First-principles data

* SnNb$_2$C MAX phase: BLYP E$_{form}$ -0.3 eV atom⁻¹
* chalcostibite CuSbS$_2$ [Pnma]: r2SCAN0 V/N 21 Å³ per atom; vs expt.: volume 20.69 Å³/atom (diffraction)
* zircon-type VDyO$_4$: HSE06 single-crystal elastic constant C33 332 GPa, single-crystal elastic constant C44 50.4 GPa, single-crystal elastic constant C66 19.2 GPa; vs expt.: C66 15 GPa (tetragonal I4_1/amd, 298 K, Brillouin scattering)
* CuBiOSe [P4/nmm]: B3LYP rigidity modulus μ of the isotropic aggregate 18.4 GPa, Young's modulus (isotropic average) 50.9 GPa, polycrystalline Poisson's ratio ν 0.385, single-crystal elastic constant C11 139 GPa, single-crystal elastic constant C12 53.4 GPa, single-crystal elastic constant C13 48.0 GPa; vs expt.: Young's modulus 76.5 GPa (tetragonal, ZrSiCuAs type), Poisson's ratio 0.25 (298 K)
* orthorhombic CuGeO$_3$: r2SCAN+U+rVV10 E$_{form}$ -1.4 eV atom⁻¹
* CaFe4Sb12 [Im-3]: r²SCAN longitudinal sound velocity 4.46 km s⁻¹, transverse speed of sound 2.72 km s⁻¹, Debye temp. 313 K
* cotunnite-type PbBr$_2$: OFR2 V/N 30 Å³ per atom; vs expt.: volume 30.32 Å³/atom (diffraction)
* 3R-CuLaO$_2$: rVV10 E$_{form}$ -2.5 eV atom⁻¹
* Y5Pb3 [P63/mcm]: BEEF-vdW magnetization M 0.0 μB/atom
* Sn$_3$NaK$_3$Se$_8$ [P4/nbm]: revPBE V/N 35 Å³ per atom
* rutile MgF$_2$ [P4$_2$/mnm]: B3LYP E$_{form}$ -3.9 eV atom⁻¹; vs expt.: formation enthalpy -1123.4 kJ/mol (298 K)
* Li2GeO3 [Cmc21]: vdW-DF-cx (remark: without LO-TO splitting) highest Γ-point phonon frequency 789 1/cm